crystal; space group; system; experimental value; theory; result
Fe₆ZnInH₂; P6̄m2; -; -; r2SCAN; net spin moment 1.5 μB/atom
Cs2AgH; R-3m; -; -; r2SCAN+rVV10; "mass density 3.91 g/cc; energy relative to competing phases 141 meV atom⁻¹; cohesive energy 1.77 eV atom⁻¹"
LaCuTc₂O₆; R32; -; -; r2SCAN; E_f -1.9 eV atom⁻¹
TlCaI₂Br; Cmcm; -; -; vdW-DF-cx; net spin moment 0.0 μB/atom
Mg(OH)₂; Pmn2₁; -; -; vdW-DF-cx; theoretical band gap E_g 4.2 eV
Ba2BeAs2; Cmce; -; -; r2SCAN; E_f -1.1 eV atom⁻¹
LiCaScF6; P-31c; compare: mixture; -; BEEF-vdW against the same mixture; formation energy from competing phases (BEEF-vdW) -33 meV atom⁻¹
Sn₂P₂S₆; P2₁/c; -; -; HSE06; theoretical band gap E_g 2.2 eV
ZnAl2O4 spinel; Fd-3m; -; bulk modulus = 211 GPa (polycrystal); r2SCAN, Reuss's bound at 300 K; r2SCAN-calculated K_Reuss at 300 K 204.7 GPa
NaLiC₂O₄; P1; -; -; HSE06; theoretical band gap E_g 5.3 eV
La2O2Te; I4/mmm; -; -; HSE06; "theoretical smallest direct band-gap energy E_g,dir 3.06 eV; mass density 6.52 g/cc"
LiAgNi2F6; Immm; -; -; r2SCAN; V/N 11 Å³ per atom
Cs₂AgAuS₂; Pmma; -; -; r2SCAN; E_f -0.9 eV atom⁻¹
InSnCl₃; Pna2₁; -; -; HSEsol; net spin moment 0.0 μB/atom
cristobalite-type BAsO₄; -; -; -; HSE06; theoretical band gap E_g 7.0 eV
LiAlTcO4; Imm2; -; -; r2SCAN; "mass density 4.77 g/cc; energy relative to competing phases 82 meV atom⁻¹; cohesive energy 5.58 eV atom⁻¹"